Simulation summary

With PBEsol, we obtain for GeSi2 [P3m1] (fixed SnSi2 cell) a shear modulus (Hill average) of 47.90 GPa, a Young's modulus (Hill average) of 99.93 GPa, an elastic constant C11 of 104.4 GPa, an elastic constant C12 of 5.47 GPa and an elastic constant C13 of 0.28 GPa. With SevenNet-0 (machine-learned potential), we obtain for Mo2RuIrO8 [Cmmm] (remark: doubtful: it relaxed to a cell whose proportions differ from the given one's by over 8%) a shear modulus (Hill average) of 55.45 GPa, a Young's modulus (Hill average) of 154.4 GPa, a Poisson's ratio (Hill average) of 0.393, a longitudinal speed of sound in a polycrystal of 6.505 km/s, a transverse speed of sound in a polycrystal of 2.737 km/s and an elastic Debye temperature of 408.7 K. Calculations on In2PAs [Pm] with GFN1-xTB (tight binding) yield a shear modulus (Hill average) of 18.79 GPa, a Young's modulus (Hill average) of 51.04 GPa, a Poisson's ratio (Hill average) of 0.358, a Vickers hardness (empirical estimate) of 2.838 GPa, a longitudinal speed of sound in a polycrystal of 4.079 km/s and a transverse speed of sound in a polycrystal of 1.917 km/s. With GFN1-xTB (tight binding), we obtain for Ti3NbC4 [P-43m] a shear modulus (Hill average) of 30.79 GPa, a Young's modulus (Hill average) of 87.42 GPa, an elastic constant C11 of 228.8 GPa, an elastic constant C12 of 157.5 GPa and an elastic constant C44 of 27.91 GPa. Experiment gives Ti0.75Nb0.25C (alloy, Fm-3m) a Young's modulus of 497 GPa (nanoindentation). With SevenNet-l3i5 (machine-learned potential), we obtain for Na2GaAlO4 [C2/m] a shear modulus (Hill average) of 76.94 GPa, a Young's modulus (Hill average) of 192.7 GPa, a Poisson's ratio (Hill average) of 0.253, a longitudinal speed of sound in a polycrystal of 7.444 km/s, a transverse speed of sound in a polycrystal of 4.283 km/s and an elastic Debye temperature of 652.4 K. Calculations on Pb5STe4 [I4/mmm] with PET-MAD-S 1.6 (machine-learned potential) yield a shear modulus (Hill average) of 20.30 GPa, a Young's modulus (Hill average) of 52.07 GPa, an elastic constant C11 of 67.16 GPa, an elastic constant C12 of 44.85 GPa, an elastic constant C13 of 7.46 GPa and an elastic constant C33 of 105.2 GPa. With PET-MAD-S 1.6 (machine-learned potential), we obtain for Al2PAs [F-43m] a shear modulus (Hill average) of 43.35 GPa, a Young's modulus (Hill average) of 108.5 GPa, a highest zone-centre vibration of the computed cell of 409.5 cm⁻¹ and an energy relative to the R3m order of 0.164 meV/atom. With PET-MAD-S 1.6+D3(BJ) (machine-learned potential), we obtain for Na2SnMoO6 [R-3] a shear modulus (Hill average) of 52.63 GPa and a Young's modulus (Hill average) of 141.8 GPa. Calculations on TiCo6Pb3Si3 [P3m1] with PET-OMat-S (machine-learned potential) yield a shear modulus (Hill average) of 37.92 GPa, a Young's modulus (Hill average) of 104.5 GPa, an elastic constant C11 of 177.3 GPa, an elastic constant C12 of 119.6 GPa, an elastic constant C13 of 97.97 GPa and an elastic constant C33 of 318.1 GPa. With MACE-MPA-0 (machine-learned potential), we obtain for ZrGe3O8 [Cmmm] a shear modulus (Hill average) of 104.0 GPa, a Young's modulus (Hill average) of 262.4 GPa, a Poisson's ratio (Hill average) of 0.262, a longitudinal speed of sound in a polycrystal of 7.518 km/s, a transverse speed of sound in a polycrystal of 4.268 km/s and an elastic Debye temperature of 643.1 K. With SevenNet-0 (machine-learned potential), we obtain for CoAlNi [P3m1] a shear modulus (Hill average) of 57.70 GPa, a Young's modulus (Hill average) of 154.7 GPa, an elastic constant C11 of 265.7 GPa, an elastic constant C12 of 136.7 GPa, an elastic constant C13 of 97.61 GPa and an elastic constant C33 of 262.1 GPa. With PET-MAD-S 1.6 (machine-learned potential), we obtain for Mg2Pb2As3P [R3m] a shear modulus (Hill average) of 19.72 GPa, a Young's modulus (Hill average) of 51.58 GPa, an elastic constant C11 of 78.01 GPa, an elastic constant C12 of 37.41 GPa, an elastic constant C13 of 23.73 GPa and an elastic constant C33 of 77.30 GPa. Calculations on AgPtCu2Al8 [C222] with MACE-MPA-0 (machine-learned potential) yield a shear modulus (Hill average) of 32.93 GPa and a Young's modulus (Hill average) of 90.11 GPa. With EAM (force field), we obtain for Fe6PdNi [P4/mmm] (remark: doubtful: it relaxed to a cell whose proportions differ from the given one's by over 8%) a shear modulus (Hill average) of 67.91 GPa, a Young's modulus (Hill average) of 179.9 GPa, an elastic constant C11 of 293.2 GPa, an elastic constant C12 of 75.26 GPa, an elastic constant C13 of 148.4 GPa and an elastic constant C33 of 210.1 GPa. Calculations on Zr2Si4C3Ge3 [P3m1] with PET-OMAD-S (machine-learned potential) yield a shear modulus (Hill average) of 27.37 GPa, a Young's modulus (Hill average) of 75.62 GPa, an elastic constant C11 of 143.6 GPa, an elastic constant C12 of 70.80 GPa, an elastic constant C13 of 97.40 GPa and an elastic constant C33 of 143.4 GPa. With Stillinger-Weber (force field), we obtain for Cd4S2SeTe [Cm] a shear modulus (Hill average) of 31.14 GPa and a Young's modulus (Hill average) of 78.29 GPa. With PBE, we obtain for In4PN3 [P-43m] (remark: doubtful) a shear modulus (Hill average) of 35.48 GPa, a Young's modulus (Hill average) of 95.01 GPa, an elastic constant C11 of 127.7 GPa, an elastic constant C12 of 83.74 GPa, an elastic constant C44 of 48.91 GPa and a Poisson's ratio (Hill average) of 0.339. With SevenNet-l3i5 (machine-learned potential), we obtain for Y2AsPSe8 [I-4m2] a shear modulus (Hill average) of 11.35 GPa, a Young's modulus (Hill average) of 30.71 GPa, an elastic constant C11 of 44.28 GPa, an elastic constant C12 of 17.46 GPa, an elastic constant C13 of 33.49 GPa and an elastic constant C33 of 91.75 GPa. Calculations on Ir2RhNiAl4 [P4mm] with SevenNet-0 (machine-learned potential) yield a shear modulus (Hill average) of 34.49 GPa, a Young's modulus (Hill average) of 97.43 GPa, an elastic constant C11 of 213.0 GPa, an elastic constant C12 of 192.8 GPa, an elastic constant C13 of 161.5 GPa and an elastic constant C33 of 214.5 GPa. Calculations on Pt7FeNi8 [Fmmm] with MACE-MPA-0 (machine-learned potential) yield a shear modulus (Hill average) of 86.33 GPa, a Young's modulus (Hill average) of 229.3 GPa, a Poisson's ratio (Hill average) of 0.328, a longitudinal speed of sound in a polycrystal of 4.766 km/s, a transverse speed of sound in a polycrystal of 2.411 km/s and an elastic Debye temperature of 340.4 K. Calculations on LaCo2Si [R-3m] with PET-OMat-S (machine-learned potential) yield a shear modulus (Hill average) of 32.06 GPa, a Young's modulus (Hill average) of 84.83 GPa, an elastic constant C11 of 149.7 GPa, an elastic constant C12 of 42.64 GPa, an elastic constant C13 of 50.26 GPa and an elastic constant C33 of 133.6 GPa. Calculations on Ba3ZrSn2O9 [Cmmm] with rigid-ion Morse (force field) yield a shear modulus (Hill average) of 95.99 GPa, a Young's modulus (Hill average) of 240.5 GPa, a Poisson's ratio (Hill average) of 0.253, a longitudinal speed of sound in a polycrystal of 6.505 km/s, a transverse speed of sound in a polycrystal of 3.743 km/s and an elastic Debye temperature of 509.9 K. Calculations on MgBe2N2 [P-3m1] with CHGNet 0.3.0 (machine-learned potential) yield a shear modulus (Hill average) of 96.18 GPa, a Young's modulus (Hill average) of 244.5 GPa, an elastic constant C11 of 305.2 GPa, an elastic constant C12 of 112.8 GPa, an elastic constant C13 of 112.2 GPa and an elastic constant C33 of 319.1 GPa. With r2SCAN+D3(BJ), we obtain for HgZnS2 [P63mc] a shear modulus (Hill average) of 22.28 GPa, a Young's modulus (Hill average) of 60.29 GPa, an elastic constant C11 of 92.33 GPa, an elastic constant C12 of 51.80 GPa and an elastic constant C13 of 50.76 GPa. With GFN1-xTB (tight binding), we obtain for In2GaP2As [I-4m2] a shear modulus (Hill average) of 23.81 GPa, a Young's modulus (Hill average) of 63.76 GPa, an elastic constant C11 of 106.7 GPa, an elastic constant C12 of 36.22 GPa, an elastic constant C13 of 54.72 GPa and an elastic constant C33 of 90.43 GPa. Calculations on ZrMoN2 [P-6m2] with MACE-MPA-0 (machine-learned potential) (remark: doubtful: it relaxed to a cell whose proportions differ from the given one's by over 8%) yield a shear modulus (Hill average) of 88.77 GPa, a Young's modulus (Hill average) of 235.0 GPa, an elastic constant C11 of 383.1 GPa, an elastic constant C12 of 214.6 GPa, an elastic constant C13 of 170.6 GPa and an elastic constant C33 of 228.4 GPa. With PET-OMAD-S+D3(BJ) (machine-learned potential), we obtain for Ga3P2Sb [P3m1] a shear modulus (Hill average) of 35.79 GPa, a Young's modulus (Hill average) of 91.87 GPa, an elastic constant C11 of 121.5 GPa, an elastic constant C12 of 47.71 GPa, an elastic constant C13 of 38.04 GPa and an elastic constant C33 of 146.4 GPa. Calculations on magnesium bismuthide [P-3m1] (fixed Mg3Sb2 cell) with PET-OMat-S+D3(BJ) (machine-learned potential) yield a shear modulus (Hill average) of 15.42 GPa, a Young's modulus (Hill average) of 42.53 GPa, an elastic constant C11 of 73.89 GPa, an elastic constant C12 of 57.87 GPa, an elastic constant C13 of 43.38 GPa and an elastic constant C33 of 89.96 GPa. In the lab, unstrained Mg3Bi2 (P-3m1) shows a shear modulus of 13.4 GPa (resonant ultrasound spectroscopy) and a Young's modulus of 36 GPa (by resonant ultrasound spectroscopy). With MACE-MPA-0 (machine-learned potential), we obtain for PtNiSi [Pm] a shear modulus (Hill average) of 50.55 GPa, a Young's modulus (Hill average) of 138.9 GPa, a Poisson's ratio (Hill average) of 0.374, a longitudinal speed of sound in a polycrystal of 4.597 km/s, a transverse speed of sound in a polycrystal of 2.062 km/s and an elastic Debye temperature of 293.6 K. With Stillinger-Weber (force field), we obtain for CdZn2S3 [P3m1] (fixed CdZn2Se3 cell) a shear modulus (Hill average) of 36.82 GPa, a Young's modulus (Hill average) of 90.47 GPa, an elastic constant C11 of 111.0 GPa, an elastic constant C12 of 32.19 GPa, an elastic constant C13 of 26.08 GPa and an elastic constant C33 of 109.4 GPa. Calculations on TiCo6Si2Ge4 [P-6m2] with MACE-MPA-0 (machine-learned potential) yield a shear modulus (Hill average) of 92.91 GPa, a Young's modulus (Hill average) of 239.7 GPa, an elastic constant C11 of 292.7 GPa, an elastic constant C12 of 116.9 GPa, an elastic constant C13 of 119.3 GPa and an elastic constant C33 of 442.8 GPa. With non-SCC DFTB (tight binding), we obtain for BC8 carbon a shear modulus (Hill average) of 428.1 GPa, a Young's modulus (Hill average) of 916.2 GPa, an energy relative to the R-3 structure of -166.7 meV/atom, a Poisson's ratio (Hill average) of 0.070 and a Vickers hardness (empirical estimate) of 64.65 GPa. Experimentally, C (diamond, Fd-3m) has a shear modulus of 530 GPa, a Young's modulus of 1000 GPa, a Poisson's ratio of 0.07 (indenter) and a Vickers hardness of 7000 kgf/mm².